Crystal, Space group, System, Method, Remark, Result, observed
SnGe4STe4, R3m, "+1.5% uniaxial strain along [11-20], other dimensions held", rev-vdW-DF2, -, calculated energy band gap 0.5 eV, -
A15 V3Ir, Pm-3n, -, DFT-PBE, -, DOS within ~0.2 eV of E_F 0.704 states/eV per atom, -
WMoSe2Te2, P3m1, -, GLLB-SC, -, CBM effective mass 0.46 m_0, -
Ba2BiSbO6, R-3, +0.8% biaxial strain in the (10-10) plane, MACE-MPA-0 (machine-learned potential), -, volume 16 Å3/atom, unstrained Ba2BiSbO6 (R-3): volume 15.66 Å³/atom (diffraction)
SnSi4C3Ge2, P3m1, -, optB86b-vdW, doubtful: it includes the strain energy of another functional's geometry, E_form 0.1 eV per atom, -
Ba2RuSnO6, P4/mmm, +1% uniaxial strain along [100], PW91, -, calculated energy band gap 0.0 eV, -
Ge3SiO8, R-3, +2.4% biaxial strain in the (0001) plane, DFT-PBEsol, -, volume 9 Å3/atom, -
Sr2RuSnO6, C2/m, -, DFT-PBE, -, E_form -2.0 eV per atom, -
Ga2SeS, P6_3mc, -, r2SCAN+D3(BJ), -, calculated minimum vertical band gap 1.786 eV, -
siderite (FeCO3), R-3c, spins ferromagnetic, DFT-PBEsol, -, net magnetization 0.8 Bohr magnetons per atom, -
LaLuAl2O6, P-3m1, -, DFT-PBE, -, calculated minimum vertical band gap 3.760 eV, -
CuGaPCl, Pmm2, -, PBE+D3(BJ), -, volume 20 Å3/atom, -